DFT results

Task: estimate the HSE06 hybrid DFT result for a chlorine substitutional on sulfur (next to 3 Sb) in a sheet of Bi2Sb2S3Te3 (1 in 6).
Answer: calculated largest gap near EF 0.995 eV and calculated highest occupied to lowest unoccupied eigenvalue gap 0.000 eV

Q: What does r2SCAN+D3(BJ) give for a sheet of MoWSe3Te in C2/m (1 layer)?
A: The mean distance to the closest neighbouring atom is 2.560 angstrom, the distance between the outermost atomic planes is 3.538 angstrom, the lattice parameter a is 3.359 angstrom and the b is 5.815 angstrom.

Task: estimate the DFT (PBEsol) result for the (0001) surface of Zr3CN in R-3 (5.3 Å film).
Answer: density of states N(E) averaged over approximately EF ± 0.2 eV 0.776 states/eV per atom

Experimentally, PbTe (Fm-3m) has a shear modulus of 21.1 GPa (300 K, from measured sound speeds, ultrasonic pulse-echo), a Young's modulus of 56 GPa (cubic, 293 K, polycrystal average from single-crystal data), a C11 of 108 GPa (303.2 K, measured by Houston et al.), a C12 of 7.64 GPa (altaite, 298 K), a C44 of 13 GPa (altaite, 298 K) and a Poisson's ratio of 0.26.
Q: What does DFT (PBEsol) give for rock-salt PbTe?
A: The G_Hill is 27.36 GPa, the Young's modulus (Voigt–Reuss–Hill average) is 68.57 GPa, the C11 is 128.2 GPa, the C12 is 5.29 GPa, the C44 is 14.80 GPa and the Poisson's ratio (Hill) is 0.253.

Q: What does PBE+D3(BJ) give for a neutral Se-on-Pt antisite in 1T-PtSe2 in P-3m1 (27-atom cell, Pt-rich)?
A: The energy of formation is 2.20 eV.

Q: What does DFT (PBEsol) give for the (001) surface of VW2Si6 in Immm (14.3 Å film)?
A: The mean distance to the closest neighbouring atom is 2.547 angstrom, the slab thickness between the outermost nuclei is 12.56 angstrom and the shortest interatomic distance is 2.502 angstrom.

Task: estimate the DFT (PBEsol) result for In2GaAlAs3P in Cm.
Answer: mean atomic volume 24.6 Å³/atom

Q: What does HSE03 give for a scandium substitutional on molybdenum in W3MoS8 (tungsten molybdenum sulfide) in P-6m2 (1 in 4) (remark: doubtful: the moment doesn't fit the electron count, so bands are partly filled on this k-mesh)?
A: The calculated highest occupied to lowest unoccupied eigenvalue gap is 0.000 eV, the total spin moment ms of the cell is 2.5 μ_B and the max. atomic spin moment ms is 0.546 μ_B.

Q: What does revPBE give for the (110) surface plane of B2 AgSc in Pm-3m (4.8 Å film) (remark: doubtful: it includes the strain energy of another functional's geometry)?
A: The surface energy γ is 1.03 J m-2.

Q: What does DFT (PBEsol) give for a neutral Cd vacancy (site 2 of 3) in Cd3Zn3S5Se in P3m1 (36-atom cell, from the pure elements)?
A: The energy of formation is 3.64 eV.

Task: estimate the DFT (PBE) result for Na6SiTe in P-6m2.
Answer: mean atomic volume 29.1 Å³/atom

Q: What does DFT-LDA give for the Co-Ir-Ga compound Co3IrGa12 in Amm2?
A: The density of states N(E) averaged over approximately EF ± 0.4 eV is 0.354 states/eV per atom.

When MoTe2 (P63/mmc) is measured, a = 3.52, c = 13.91 Å (single crystal, 100 K, single-crystal X-ray diffraction) and the density is 7.7 g/cm³ (hexagonal, 298 K).
Task: estimate the rev-vdW-DF2 result for alpha-MoTe2.
Answer: lattice parameter a 3.544 angstrom, lattice parameter c 14.15 angstrom, ρ_calc 7.579 g/cm³, mean distance to the closest neighbouring atom 2.733 angstrom and mean layer spacing 7.075 angstrom

Task: estimate the DFT (PBE) result for an antimony substitutional on germanium in SiGeN2O in P21 (1 in 6).
Answer: lattice parameter a 5.471 angstrom, b 5.051 angstrom, lattice parameter c 5.525 angstrom, average distance from the dopant site to its 4 nearest neighbors 2.073 angstrom and volumetric strain based on volume per atom 2.684 %

Task: estimate the r2SCAN meta-GGA result for the (10-10) surface plane of Mg-Pb compound Mg2Pb in P-3m1 (8.8 Å film).
Answer: mean distance to the closest neighbouring atom 3.026 angstrom, slab thickness between the outermost nuclei 6.439 angstrom and shortest interatomic distance 3.006 angstrom

Task: estimate the PBE+D3(BJ) result for a phosphorus substitutional on tellurium in In4TeSe2S in P3m1 (1 in 4).
Answer: calculated highest occupied to lowest unoccupied eigenvalue gap 0.000 eV

Task: estimate the DFT (PBEsol) result for neutral interstitial strontium in Ba-Sr compound BaSr4 in R-3m (35-atom cell).
Answer: largest atomic shift in the host crystal 1.369 angstrom

In the lab, SiO2 (amorphous) shows an electron affinity of 0.9 eV (300 K, approximate).
Q: What does DFT (PBE) give for the (0001) surface of α-quartz SiO2 in P3221 (7.3 Å film)?
A: The CBM depth below vacuum is 4.79 eV.

Q: What does DFT-LDA give for the (100) surface of CaBe2Ge2 in P4/nmm (8.1 Å film) (remark: doubtful: it includes the strain energy of another functional's geometry)?
A: The surface energy γ is 1.16 J m-2.

Q: What does DFT (PBEsol) give for the (11-20) surface plane of Hg2SSe in P3m1 (6.4 Å film)?
A: The CBM depth below vacuum is 4.47 eV.

Task: estimate the optB86b-vdW result for a neutral zinc antisite on the cobalt site in Co3Zn2O8 (cobalt zinc oxide) in P63mc (26-atom cell) (remark: doubtful: the moment doesn't fit the electron count, so bands are partly filled on this k-mesh).
Answer: total spin moment ms of the cell 6.802 μ_B and max. atomic spin moment ms 0.855 μ_B

Q: What does HSE06@PBE give for PbSnCs2Cl3Br3 in Pm?
A: The calculated electronic band gap is 2.05 eV.

Q: What does DFT (PBE) give for the (100) surface plane of LaFeSi (lanthanum iron silicide) in P4/nmm (12.1 Å film) (remark: doubtful: it includes the strain energy of another functional's geometry)?
A: The surface energy γ is 1.37 J m-2.

In experiments on bulk InN (P63mc), the band gap is 0.7 eV (approximate).
Task: estimate the HSE06+D3(BJ) result for the (11-20) surface plane of wurtzite InN in P63mc (7.1 Å film).
Answer: calculated Eg^dir 1.405 eV